Simulation summary

RbCrVCl6 (P-31c), (0001) plane strained biaxially by +1% by HSE06 => maximum site-projected spin moment 3.005 μB, total energy per atom referenced to zero strain 0.775 meV per atom, mean in-plane normal stress in the tension-positive convention 0.501 GPa
VBr3 (C2/m), spins alternating (100) planes by r2SCAN+D3(BJ) => maximum site-projected spin moment 1.872 μB
ErSeBr (Pmmn) by PBE0-1/3 (remark: not the ground state) => maximum site-projected spin moment 3.005 μB
Cr3Hf2Ta3C8 (P2/m), +3% axial strain in the [001] direction by PBEsol => maximum site-projected spin moment 1.659 μB, uniaxial stress (+ tensile, − compressive) 12.80 GPa
Pb4MnSe2Te3 (I4mm), (001) plane strained biaxially by -1.2% by WC (remark: not the ground state) => maximum site-projected spin moment 4.585 μB
Ba2SrRuS6 (I4/m), at 4.5 GPa by BEEF-vdW => maximum site-projected spin moment 0.000 μB
Ba2MnP2O8 (C2/m), (001) plane strained biaxially by +1.6% by GAM => maximum site-projected spin moment 4.548 μB
MoZrTi2O8 (P422) by HSE06 => maximum site-projected spin moment 1.709 μB
K2FeRuO6 (R3m), -0.5% axial strain in the [0001] direction by HSE06 => maximum site-projected spin moment 1.898 μB
LiCrTe2 (P-3m1) by r2SCAN0 => maximum site-projected spin moment 3.451 μB; vs expt.: ordered moment 3.09 μB (for Cr, 1.8 K, neutron powder diffraction)
BaMnAs2O8 (C2/m) by PBE0 => maximum site-projected spin moment 2.912 μB
Ni2CrAl3O8 (R-3m) by r2SCAN => maximum site-projected spin moment 2.907 μB
Li2EuGeS4 (I-42m) by r2SCAN => maximum site-projected spin moment 6.544 μB
PbMn2Cl6 (P-31m), +1% uniaxial strain along [0001] by HSE06 => maximum site-projected spin moment 4.556 μB
Li2YbErF8 (I-4) by r2SCAN0 (remark: 4f moments left out) => maximum site-projected spin moment 2.941 μB
CoRuF6 (P312) by PBEsol => maximum site-projected spin moment 2.706 μB